Computed values

With GW (G₀W₀@HSE06), we obtain for TiGeO4 [C2/m] a computed smallest direct gap of 5.507 eV and a median energy of the optical transitions of 9.787 eV. Calculations on Ba2ZnS3 [Pnma, No. 62] with optPBE-vdW yield a computed smallest direct gap of 2.075 eV. Measurements on Ba2ZnS3 (Pnma) find a band gap of 3.18 eV (powder, optical absorption spectrum). With HSE06, we obtain for KMg4PAs2 [P4/mmm, No. 123] a computed smallest direct gap of 2.010 eV and a hole mass (harmonic mean over directions) of 0.612 m_e. With GLLB-SC, we obtain for InGaO3 [P61] (-2% uniaxial strain along [0001]) a computed smallest direct gap of 4.430 eV. Experimentally, unstrained InGaO3 (β-Ga2O3 type, C2/m) has a band gap of 3.3 eV (approximate). With PBEsol, we obtain for Be2SbN3 [Cmc21] a computed smallest direct gap of 1.813 eV. With HSE06@PBE, we obtain for Ge2SeTe [P21/m, No. 11] (+2.25% shear strain between [100] and [010]) (remark: doubtful: the k-points may have missed a band edge, or a crossing of bands) a computed smallest direct gap of 0.482 eV. Calculations on CaMgGe [P-62m, No. 189] (+2.4% uniaxial strain along [0001]) with PBE0 (remark: doubtful: the run may have ended in a false, metastable or unconverged electronic or spin state) yield a computed smallest direct gap of 0.513 eV. Calculations on TiSn2S4Se2 [Cm] (on the lattice of ZrSn2S4Se2) with CAM-B3LYP yield a computed smallest direct gap of 4.178 eV. With HSE06, we obtain for vacancy-ordered double perovskite Rb2SeBr6 (at 8 GPa) a computed smallest direct gap of 2.487 eV and a hole mass (harmonic mean over directions) of 0.916 m_e. With vdW-DF-cx, we obtain for Ca2GeS4 [P21/m, No. 11] a computed smallest direct gap of 2.179 eV. Calculations on CO2 phase I (at 3 GPa) with evGW0@PBEsol yield a computed smallest direct gap of 11.06 eV. Calculations on PbSnSeTe [Amm2, No. 38] with HISS yield a computed smallest direct gap of 0.857 eV.